DFT (PBE) gives the face-centered cubic Co (111) surface (d_slab = 14.2 Å) a mean distance to the nearest neighbour of 2.460 Å, a distance between the film's outermost nuclei of 12.13 Å and a shortest distance between two atoms of 2.440 Å.

DFT (r2SCAN) gives a Sb-for-Sn substitution (Sb(Sn)) (5-fold site) in La-Cu-Sn compound LaCu2Sn2 (P4/nmm, tetragonal) (with 12.5% antimony) a lattice constant a of 4.477 Å, a lattice constant c of 10.71 Å, a mean distance from the doped site to its 5 nearest neighbours of 2.607 Å and a change in volume per atom of -0.077 %.

SevenNet-l3i5 (machine-learned potential) predicts that the cesium carbide CsC8 (P6/mmm, hexagonal) has a volume of 14.5 Å³ per atom.

DFT (PBE) gives Li4Ag2InBi (R3m) a density of states within about 0.4 eV of the Fermi level of 0.257 states/eV per atom.

DFT (PBE) predicts that the C1 Hf2 N2 Zr1 (010) surface (Imm2, orthorhombic) (d_slab = 6.8 Å) (remark: doubtful: it includes the strain energy of another functional's geometry) has a surface energy of 1.53 J/m².

PBE+D3(BJ) predicts that a sheet of Ga1 In1 S1 Se1 (R3m, rhombohedral) (4-layer) has a cleavage energy of 0.34 J/m².

r²SCAN+SOC gives a sheet of Ca2CuO2Br2 a work function of 5.43 eV.

DFT (PBEsol) predicts that a (010)-oriented surface of tantalum oxide Ta2O5 (Cmmm, orthorhombic) (d_slab = 19.7 Å) has a calculated smallest direct gap of 1.896 eV. Experiment gives bulk Ta2O5 (Amm2) a band gap of 4.0 eV (powder, diffuse reflectance).

PET-OMat-S (machine-learned potential) predicts that a Mn-for-Ti substitution (Mn(Ti)) in titanium tantalum carbide TiTaC2 (R-3m, rhombohedral) (1 of 7 replaced) has a substitution energy of 2.92 eV.

DFT (PBEsol) gives Li1 Na1 Nb1 O6 Ta1 (R3, rhombohedral) a bulk modulus of 107 GPa.

DFT (PBE) gives a N-for-C substitution (N(C)) in zinc-blende SiC (with 6.25% nitrogen) a lattice constant a of 4.366 Å, a mean distance from the doped site to its 4 nearest neighbours of 1.918 Å and a change in volume per atom of -0.824 %.

DFT (r2SCAN) predicts that the Se2 Sn3 Te1 (100) surface (Immm, orthorhombic) (d_slab = 8.7 Å) has a mean distance to the nearest neighbour of 2.814 Å, a distance between the film's outermost nuclei of 6.821 Å and a shortest distance between two atoms of 2.768 Å.

DFT (PBEsol) predicts that a (100)-oriented surface of Pd-Ni-Sn compound PdNiSn2 (Pmn2_1, orthorhombic) (d_slab = 5.8 Å) has a mean distance to the nearest neighbour of 2.557 Å, a distance between the film's outermost nuclei of 3.858 Å and a shortest distance between two atoms of 2.479 Å.

DFT (r2SCAN) gives the ordered MgS0.5Se0.5 (11-20) surface (R3m, rhombohedral) (d_slab = 6.1 Å) (remark: doubtful: it includes the strain energy of another functional's geometry) a surface energy of 0.62 J/m².

HSE06@PBE gives the N-phase NaNbO3 (11-20) surface (d_slab = 10.8 Å) an electron affinity of 3.20 eV.

DFT (PBE) gives a (110)-oriented surface of Y-Ag-In compound YAgIn (I4mm, tetragonal) (d_slab = 9.9 Å) a density of states within about 0.2 eV of the Fermi level of 0.638 states/eV per atom.

PET-OMat-S (machine-learned potential) gives the Pd-Pt compound Pd3Pt5 (I4/mmm, tetragonal) a transverse speed of sound in a polycrystal of 1.592 km/s and an elastic Debye temperature of 215.6 K.

PW91 predicts that the platinum nickel germanide PtNiGe2 (Pmn2_1, orthorhombic) has a calculated band gap of 0.00 eV.

PET-OMAD-S (machine-learned potential) gives a (11-20)-oriented surface of indium nitride InN (d_slab = 5.3 Å) a surface energy of 1.46 J/m².

DFT (PBEsol) predicts that a neutral Co-on-Al antisite defect (Co(Al)) (10-fold site) in Ru-Co-Al compound RuCoAl4 (R-3m, rhombohedral) (periodic cell with 24 atoms) has a density of states within about 0.4 eV of the Fermi level of 0.582 states/eV per atom, a spin polarisation near the Fermi level of -16.03 %, a net spin moment of the cell of 1.623 μB and a largest spin moment on one atom of 1.227 μB.

DFT (PBE) gives HfTaNbC3 (I4mm) (remark: without LO-TO splitting) a top optical phonon of 631 cm⁻¹.

DFT (r2SCAN) predicts that Cd1 S4 Si1 Zn1 (Imma, orthorhombic) has a hole mass (harmonic mean over directions) of 1.121 m_e.

DFT (r2SCAN) predicts that the As1 In3 P1 Sb1 (100) surface (Imm2, orthorhombic) (d_slab = 6.5 Å) has a mean distance to the nearest neighbour of 2.635 Å, a distance between the film's outermost nuclei of 5.187 Å and a shortest distance between two atoms of 2.562 Å.

DFT (PBE) predicts that the tungsten chromium nitride WCrN2 (P3m1, trigonal) (remark: doubtful) has an energy of formation of -0.35 eV per atom.